DFT results

[DFT (PBEsol)] trigonal Al₂Ga₃InN₆ (P3m1, no. 156), -2.25% equibiaxial strain in (0001), other strain components zero: hole mass (harmonic mean over directions) = 0.712 m_e, energy relative to the unstrained cell = 17.34 meV/atom, mean in-plane stress, positive in tension = -10.84 GPa
[r2SCAN meta-GGA] trigonal AlGa₂Sb₃ (P3m1, no. 156): lowest optical phonon at the zone centre (negative if imaginary) = 39.16 cm⁻¹
[DFT (PBEsol)] orthorhombic Sn₄In₃Ag₅ (Pmm2, no. 25): density = 8.735 g/cm³, mean distance to the nearest neighbour = 3.006 Å, lattice constant a = 4.390 Å, lattice constant b = 4.430 Å, lattice constant c = 13.28 Å, mean distance from the Sn site to its first shell of neighbours = 3.117 Å
[SevenNet-l3i5 (machine-learned potential)] rhombohedral NbTaCuNaO₆ (R3, no. 146): formation energy = -2.19 eV/atom
[DFT-LDA] ZrPtS4 (P2/m), +1% uniaxial strain along [001]: computed smallest direct gap = 0.696 eV
[DFT (PBEsol)] trigonal Zn₄Cd₃MgO₈ (P3m1, no. 156), +1% (0001) biaxial strain: lattice constant a = 6.786 Å, lattice constant c = 5.426 Å, density = 5.763 g/cm³, mean distance to the nearest neighbour = 2.008 Å, shortest distance from Zn to its first shell of neighbours = 1.957 Å, longest distance from Zn to its first shell of neighbours = 2.047 Å
[DFT (PBE)] cubic AlMoWCu (F-43m, no. 216): volume = 14.9 Å³/atom
[DFT-LDA] rhombohedral CdPbSeTe (R3m, no. 160): bulk modulus = 60 GPa
[DFT (PBEsol)] tetragonal Fe₂BaP₂ (I4/mmm, no. 139), -2% (100) biaxial strain: lattice constant c = 11.89 Å, density = 6.096 g/cm³, mean distance to the nearest neighbour = 2.387 Å, shortest distance from Fe to its first shell of neighbours = 2.168 Å, longest distance from Fe to its first shell of neighbours = 2.196 Å, strain normal to the (100) plane = 1.311 %; vs observed: unstrained Fe2BaP2 (I4/mmm): a = 3.84, c = 12.442 Å
[PBE+D3(BJ)] trigonal MoWZr₂S₈ (P3m1, no. 156), -0.75% uniaxial strain parallel to [1-100]: volume = 19.3 Å³/atom
[rigid-ion Morse (force field)] tetragonal TiZr₃O₈ (I-42m, no. 121), +1.5% (001) biaxial strain: volume = 11.5 Å³/atom
[PBE+D4] GaIn2SbAs2 (I-4m2): volume = 28.8 Å³/atom
[DFT (PBEsol)] BaSr2Ti3O9 (P-3m1), +2.25% biaxial strain in the (0001) plane: lowest optical phonon at the zone centre (negative if imaginary) = -181.9 cm⁻¹, mean electronic relative permittivity = 6.586, long-wavelength refractive index (mean over directions) = 2.566
[DFT (PBE)] Ga2TiO5 (C2/c), +1.6% uniaxial strain along [010], other dimensions held (remark: doubtful): hole mass (harmonic mean over directions) = 1.070 m_e
[DFT (PBE)] tetragonal TaYO₄ (P-4m2, no. 115): volume = 11.6 Å³/atom; vs observed: TaYO4 (P2/c): volume = 12.21 Å³/atom (diffraction)
[DFT (PBE)] 2H-TaS2 (P63/mmc): density of states within about 0.2 eV of the Fermi level = 0.748 states/eV per atom
[r2SCAN meta-GGA] monoclinic AlB₃N₂As₂ (Cm, no. 8): mean electron effective mass = 0.52 m_e
[HSE06@PBE] Al2PAs (Cm): computed band gap = 2.11 eV
[DFT (PBE)] orthorhombic Cu₃LaBa₂O₇ (Pmmm, no. 47), -3% uniaxial strain parallel to [001]: lattice constant a = 3.950 Å, lattice constant b = 4.003 Å, lattice constant c = 11.57 Å, density = 6.504 g/cm³, mean distance to the nearest neighbour = 2.133 Å, shortest distance from Cu to its first shell of neighbours = 1.857 Å; vs observed: Cu3LaBa2O7 (La-123 structure, Pmmm): a = 3.923, c = 11.782 Å (X-ray diffraction, on the paper's own axes)
[DFT-LDA] orthorhombic WNb₃O₈ (Cmmm, no. 65): volume = 11.3 Å³/atom
[SevenNet-0 (machine-learned potential)] cubic MgFeCo₂ (Fm-3m, no. 225): lowest optical phonon at the zone centre (negative if imaginary) = 180.9 cm⁻¹
[DFT (PBEsol)] cubic SnGe (F-43m, no. 216), at 1 GPa (remark: without LO-TO splitting): highest zone-center phonon frequency = 235 cm-1
[DFT (PBE)] hexagonal ZnCu₄Mn (P6₃mc, no. 186): formation energy = 0.09 eV/atom
[SevenNet-l3i5 (machine-learned potential)] tetragonal NiPt₂Fe (P4/mmm, no. 123): volume = 13.2 Å³/atom